With HSE06, we obtain for Mg2LaTaO6 [C2/m] a calculated bandgap energy of 4.60 eV.
Calculations on LaRu2Al2 [I4/mmm] with WC yield a calculated bandgap energy of 0.00 eV.
With PBEsol, we obtain for In4LaCd [P4/mmm] a calculated bandgap energy of 0.00 eV.
Calculations on Ta3MoSi2 [Fmm2] with vdW-DF3-opt2 yield a calculated bandgap energy of 0.00 eV.
Calculations on Ti2PdAl3 [R-3m] (on the lattice of Zr2PdAl3) with WC yield a calculated bandgap energy of 0.00 eV.
With HSE06, we obtain for MgHgSi2As4 [I-4] a calculated bandgap energy of 1.48 eV.
With r²SCAN, we obtain for Ti2NbN3 [Immm] a calculated bandgap energy of 0.00 eV.
Calculations on cesium hydrosulfide [P21/m] (-1% biaxial strain in the (010) plane) with PBEsol+D3(BJ)+SOC yield a calculated bandgap energy of 3.01 eV.
Calculations on YBaCuFeO5 [P4mm] (-1% uniaxial strain along [001]) with HSE06 (remark: not the ground state; doubtful) yield a calculated bandgap energy of 1.12 eV.
Calculations on Lu2AsBi [R-3m] (-1.2% biaxial strain in the (0001) plane) with HSE06 yield a calculated bandgap energy of 0.00 eV.
With PBEsol, we obtain for ZrVNb2N4 [P3m1] a calculated bandgap energy of 0.00 eV.
Calculations on YSc2InN4 [P4mm] (+2.25% biaxial strain in the (001) plane, other dimensions held) with GW (G0W0 from r²SCAN) yield a calculated bandgap energy of 1.46 eV.
Calculations on V5RhZn2 [P-4m2] with HSE06 yield a calculated bandgap energy of 0.00 eV.
Calculations on Ni5In [Cmmm] with r²SCAN-L yield a calculated bandgap energy of 0.00 eV.
As measured, SrTa2O6 (Pnma) has a band gap of 4.4 eV (powder, diffuse-reflection absorption spectroscopy). Calculations on SrTa2O6 [C2/m] with r²SCAN+rVV10 yield a calculated bandgap energy of 4.69 eV.
Calculations on BeZn3S4 [P-43m] with r²SCAN yield a calculated bandgap energy of 3.41 eV.